First-principles data

We ran rVV10 on tin(II) oxide (space group Pmn21, No. 31) and found that its lowest zone-centre optic mode frequency (negative when imaginary) is 93.07 cm-1.
When InGa2AsSb2 (space group Cm) (+2.4% uniaxial strain along [100], other dimensions held) is calculated with PBEsol, the avg. NN distance rNN is 2.586 Å, the shortest center-to-vertex distance in the Sb coordination polyhedron is 2.632 Å and the longest Sb–neighbour distance in the first coordination sphere is 2.851 Å.
We ran PBE on IrCo2 (space group Immm, No. 71) (+3% biaxial strain in the (010) plane) and found that its unit-cell edge length a is 2.705 Å, its b lattice parameter is 3.482 Å, its cell length c is 7.882 Å, its D_calc is 13.87 g/cm³, its avg. NN distance rNN is 2.548 Å and its shortest center-to-vertex distance in the Co coordination polyhedron is 2.528 Å.
When a nanosheet of HfSSe is calculated with LDA (remark: doubtful), the valence band maximum below the vacuum level is 5.79 eV.
We ran MACE-MPA-0 (machine-learned potential) on YScInN3 (space group P3m1) and found that its B0 is 162 GPa.
When GaAl2Sb3 (space group Imm2, No. 44) is calculated with r²SCAN, the calculated bandgap energy is 1.00 eV.
We ran r²SCAN on Pd2GeIn (space group C222, No. 21) (at 10 GPa) and found that its mean density of states in a window of roughly ±0.2 eV centred on EF is 0.433 states/eV per atom and its mean magnitude of the group velocity on the Fermi surface is 6.398 10⁵ m/s.
We ran PBEsol on InScO3 (space group R-3, No. 148) and found that its c33 is 233.0 GPa, its c44 is 72.39 GPa, its Poisson's ratio (Hill) is 0.320, its polycrystalline P-wave velocity is 6.938 km s⁻¹, its transverse acoustic velocity vT in polycrystalline form is 3.569 km s⁻¹ and its elastic Debye temperature θD is 517.2 K.
We ran PET-OMAD-S (machine-learned potential) on CoNiSi4 (space group R-3m, No. 166) (-1.6% biaxial strain in the (11-20) plane) and found that its average volume per atom is 12.5 Å³/atom.
When ordered ZnS0.5Se0.5 (space group P3m1, No. 156) (+2.25% biaxial strain in the (0001) plane, other dimensions held) is calculated with LDA, the harmonic mean of the directional hole effective masses is 0.303 m_0, the E(ε) − E(0) is 10.48 meV atom⁻¹ and the average in-plane normal stress (+ tensile, − compressive) is 3.736 GPa.
We ran r²SCAN on HfPtSe2Te2 (space group P2/m, No. 10) (at 6 GPa) and found that its mean density of states in a window of roughly ±0.2 eV centred on EF is 0.212 states/eV per atom.
When lutetium orthotantalate (space group P2/c, No. 13) is calculated with PET-MAD-S 1.6 (machine-learned potential) (remark: doubtful: this method may have relaxed the cell to another structure than the given one), the average volume per atom is 11.8 Å³/atom. In the lab, it shows a volume of 11.92 Å³/atom (diffraction).
We ran WC on MnFeNi6 (space group P4/mmm, No. 123) (+1.6% biaxial strain in the (001) plane) and found that its magnetization M is 1.23 μB/atom.
When ordered Zr0.5Ti0.5V2Si6 (space group P2, No. 3) is calculated with vdW-DF-cx (remark: doubtful: it includes the strain energy of another functional's geometry), the ΔEf is -0.53 eV per atom.
We ran LDA on SiC3 (space group P-4m2, No. 115) (+3% biaxial strain in the (001) plane) and found that its calculated bandgap energy is 1.59 eV.
When β-carborundum is calculated with PET-OMat-S (machine-learned potential), the average volume per atom is 10.5 Å³/atom. When it is measured, the volume is 10.35 Å³/atom (diffraction).